Simulation summary

According to PW91, CaCdO2 (space group P4/mmm) (remark: doubtful: the k-mesh, or the interpolation on it, may be too coarse) has a DOS within ~0.2 eV of EF of 0.086 states/eV per atom.

At the revPBE+SOC level, α-cesium lead tribromide (at p = 4.5 GPa) (remark: doubtful: the gap is so narrow that the bands may be inverted) shows a conduction-band effective mass of 0.05 m_e.

At the PBEsol level, magnesium tin nitride (MgSnN2) (space group R3m) (ε_biax = +3% in the (11-20) plane) shows a strain energy per atom of 18.08 meV atom⁻¹ and an average in-plane normal stress (+ tensile, − compressive) of 6.799 GPa.

At the r²SCAN level, MnCu2Hf2F14 (space group P1) shows a computed band gap on the k-point mesh, which may exceed the true gap (0 if below 0.1 eV) of 0.00 eV.

According to MACE-MPA-0 (machine-learned potential), Sr2HfSnTe6 (space group P-3m1) (at p = 3 GPa) has a cell volume per atom of 31 Å³/atom.

According to r²SCAN, Sc5In2N7 (space group I4/mmm) (+2% biaxial strain in the (110) plane, other dimensions held) has a conduction-band effective mass of 0.31 m_e.

At the PBE level, BiGaO3 (space group Pm-3m) (remark: doubtful: it includes the strain energy of another functional's geometry) shows a formation enthalpy of -1.3 eV atom⁻¹.

At the PBE+D3(BJ) level, Mo3VS8 (space group Pmm2) (ε_biax = -0.5% in the (010) plane) shows an a-axis lattice constant of 3.132 angstrom, a lattice parameter b of 11.88 angstrom, a cell length c of 5.433 angstrom, a mass per unit volume of 4.889 g/cc, an average nearest-neighbour interatomic distance of 2.371 angstrom and a shortest center-to-vertex distance in the V coordination polyhedron of 2.335 angstrom.

When GaSb (F-43m) is measured, the highest zone-centre phonon is 226 cm⁻¹ (by Raman scattering, on a bulk sample). At the MACE-MPA-0 (machine-learned potential) level, cubic gallium(III) antimonide (+2% strain applied along the [110] axis) (remark: without LO-TO splitting) shows a highest phonon wavenumber at q = 0 (without LO–TO splitting) of 199 1/cm.

At the r²SCAN level, SnSiO4 (space group Cmmm) (-1.6% strain applied along the [100] axis) shows a computed band-gap energy of 3.1 eV.

At the PET-OMat-S+D3(BJ) (machine-learned potential) level, Zr2GeSiO8 (space group I-4) shows a cell volume per atom of 10 Å³/atom.

Experiment gives BaZr0.5Sn0.5O3 (alloy, Pm-3m) a band gap of 4.2 eV (UV-vis diffuse reflectance at room temperature). At the HSE06 level, Ba2ZrSnO6 (space group Fm-3m) shows a computed band-gap energy of 6.1 eV.

At the PET-MAD-S 1.6 (machine-learned potential) level, a nanosheet of In6Se5S (-1% in-plane biaxial strain) shows a strain energy per atom of 1.623 meV atom⁻¹ and a mean in-plane stress (σxx + σyy)/2 (negative in compression) of -0.769 N/m.

In experiments on SiC (P63mc), the static permittivity is 9.66 (6H, 300 K). According to PBEsol, 6H-SiC (space group P63mc) (started as P63mc (form 2)) has a static εr of 11.

At the PBEsol level, HfVN2 (space group P4/mmm) (spins antiparallel between neighbouring (110) planes) shows a cell volume per atom of 10 Å³/atom.

According to PBE, GaNbC2 (space group P6_3mc) (remark: without LO-TO splitting) has a highest phonon wavenumber at q = 0 (without LO–TO splitting) of 806 1/cm.

According to LDA, MgCuO2 (space group P4mm) (constrained to the MgSnO2 lattice) (remark: doubtful) has a DOS within ~0.4 eV of EF of 0.312 states/eV per atom.

Measurements on SrZrO3 (Pnma) at ambient pressure find a volume of 13.79 Å³/atom (diffraction). According to r²SCAN, strontium zirconium oxide (SrZrO3) (space group Pm-3m) (at p = 20 GPa) has a cell volume per atom of 13 Å³/atom.

At the r²SCAN level, a nanosheet of Ba5SnO6 (remark: doubtful) shows an ionisation energy of 1.4 eV.

According to vdW-DF-cx, TaCr5N6 (space group P-6m2) has a computed band-gap energy of 0.0 eV.

At the MACE-MPA-0 (machine-learned potential) level, BaSrNb2O6 (space group P4/mmm) (ε_biax = -0.75% in the (001) plane) shows a cell volume per atom of 14 Å³/atom.

According to PW91, rock-salt CrN (space group Fm-3m) (remark: not the ground state) has a net spin moment of 1.3 μB per atom.

At the optB86b-vdW level, K2AgSbBr6 (space group Fm-3m) (at 4 GPa) shows a computed minimum vertical band gap of 1.887 eV.

According to PBE, CuPt-ordered InGaP2 (space group R3m) (-2% biaxial strain in the (0001) plane) has a frequency of the lowest Γ-point optical mode (negative values denote imaginary frequencies) of 63.63 1/cm.

At the rev-vdW-DF2 level, VPbS2 (space group P6_3/mmc) (-3% (11-20) biaxial strain, out-of-plane dimension fixed) shows a strain energy per atom of 25.22 meV atom⁻¹ and an average in-plane normal stress (+ tensile, − compressive) of -7.009 GPa.

At the r²SCAN level, HfNbN2 (space group Cm) (ε_biax = +1% in the (001) plane) shows a computed band-gap energy of 0.0 eV.

According to PBEsol, TaTi2VSi4 (space group Pmm2) (at p = 12 GPa) has a largest Si–ligand distance in the first coordination shell of 2.829 angstrom and a (V − V0)/V0 of -6.525 %.

According to HSE06@PBE, SnSi3O8 (space group Cmmm) (+1.2% uniaxial strain along [100]) has a computed band-gap energy of 5.3 eV.

According to PET-MAD-S 1.6+D3(BJ) (machine-learned potential), barium sulphide (BaS) (space group P6_3/mmc) (wurtzite input cell) has a relative energy (rocksalt phase = 0) of 167.6 meV atom⁻¹.

At the PBE+D3(BJ) level, Re2S3Se (space group P3m1) shows a cell volume per atom of 17 Å³/atom.

At the SevenNet-l3i5 (machine-learned potential) level, Ti4Si3Ge (space group P2/m) (remark: doubtful) shows a Hill shear modulus of 24.56 GPa, an E_VRH of 68.56 GPa, a Hill-averaged Poisson ratio of 0.396, an isotropic aggregate VP of 5.435 km s⁻¹, a S-wave velocity of the polycrystalline material of 2.256 km s⁻¹ and an elastic-constant Debye temperature TD of 308.2 K.

According to PBEsol, Si2CGe (space group Cm) (+2.4% (010) biaxial strain, out-of-plane dimension fixed) has a computed band-gap energy of 0.0 eV.